Calculated properties

At the r2SCAN+D3(BJ) level, the (110) surface of B1 scandium monoselenide (15.3 Å thin film) shows a work function φ of 3.08 eV.

According to vdW-DF-C09, neutral antisite Se on the W sublattice (Se_W) (site 1 of 3) in W3ReS4Se4 [Pmm2] (24-atom supercell) (remark: doubtful: the smearing may have much effect on the result) has a total magnetization of the cell of 0.001 μB and a maximum atom-resolved spin moment of 0.000 μB.

At the hybrid DFT (HSE06) level, a neutral vacant Rh site (Va_Rh) (site 1 of 3) in La2HfRh4Ge3 [P-4m2] (30-atom supercell) shows an electronic DOS in a window of about ±0.4 eV centered on the Fermi energy of 0.431 states/eV per atom.

At the BLYP level, FeAl [Pm-3m] shows an electronic DOS in a window of about ±0.4 eV centered on the Fermi energy of 1.142 states/eV per atom, a spin polarization P close to the Fermi level of -61.55 % and a maximum atom-resolved spin moment of 0.706 μB. Experiment gives it an ordered moment of 0 μB (for Fe).